Calculated properties

| Formula | Symmetry | Case | Method | Result | experiment |
|---|---|---|---|---|---|
| LuFe4Al8 | I4/mmm | - | r2SCAN | lattice parameter along the a axis 8.658 Å; cell length c 4.979 Å | a = 8.726, c = 5.044 Å (diffraction) |
| ScSCl | No. 59 | - | HSE06+D3 | lattice parameter along the a axis 3.681 Å; b 5.089 Å; cell length c 7.597 Å; density ρ 2.625 g/cm3; avg. NN distance rNN 2.521 Å; average spacing between neighboring layers 7.597 Å | - |
| WTi2O6 | No. 21 | - | r2SCAN | lattice parameter along the a axis 5.706 Å; b 10.10 Å; cell length c 6.518 Å | - |
| Mo3Ir | No. 223 | Ti_Mo center, 1 in 24 | r2SCAN | lattice parameter along the a axis 4.967 Å; doped-site bond distance d_avg, averaged over the 14 nearest neighbours 2.884 Å; ΔV_atom/V_atom 0.002 % | - |
| HgZnTe2 | No. 122 | Sb_Te center, 1 in 16 | r2SCAN | lattice parameter along the a axis 6.321 Å; cell length c 12.68 Å; doped-site bond distance d_avg, averaged over the 4 nearest neighbours 2.664 Å; ΔV_atom/V_atom -0.297 % | - |
| SrCaNI | No. 186 | S_I center, 1 in 8 | r2SCAN | lattice parameter along the a axis 3.906 Å; cell length c 14.71 Å; doped-site bond distance d_avg, averaged over the 6 nearest neighbours 3.087 Å; ΔV_atom/V_atom -2.139 % | - |
| Pb2Bi2Se5 | P-3m1 | Sb substituting for Pb, 1 in 8 | r2SCAN+rVV10 | lattice parameter along the a axis 4.230 Å; cell length c 16.80 Å; doped-site bond distance d_avg, averaged over the 6 nearest neighbours 2.927 Å; ΔV_atom/V_atom -0.312 % | - |
| K2SO3 | No. 164 | Ba_K center (site 3 of 3), 1 in 12 | r2SCAN | lattice parameter along the a axis 5.946 Å; cell length c 6.971 Å; doped-site bond distance d_avg, averaged over the 17 nearest neighbours 3.338 Å; ΔV_atom/V_atom 0.259 % | - |
| Ba3Er2O5Cl2 | No. 139 | - | PBEsol | lattice parameter along the a axis 4.352 Å; cell length c 24.66 Å | a = 4.386, c = 24.637 Å (single crystal, 200 K, single-crystal X-ray diffraction) |
| Cs2BaCd2Se4 | No. 12 | Sb_Se center (3-fold site), 1 in 12 | HSE06 | lattice parameter along the a axis 17.54 Å; b 4.572 Å; cell length c 8.767 Å; doped-site bond distance d_avg, averaged over the 3 nearest neighbours 2.902 Å; ΔV_atom/V_atom 1.256 % | - |
| MgZr5In6 | No. 2 | Hf_Zr center (next to 8 In, 1 Mg and 3 Zr), 1 in 10 | r2SCAN | lattice parameter along the a axis 5.453 Å; b 6.266 Å; cell length c 8.268 Å; doped-site bond distance d_avg, averaged over the 12 nearest neighbours 3.127 Å; ΔV_atom/V_atom -0.238 % | - |
| NpIrSn | P-62m | Ga substituting for Sn, 11.1% Ga | PBEsol | lattice parameter along the a axis 7.246 Å; cell length c 3.982 Å; doped-site bond distance d_avg, averaged over the 4 nearest neighbours 2.657 Å; ΔV_atom/V_atom -1.153 % | - |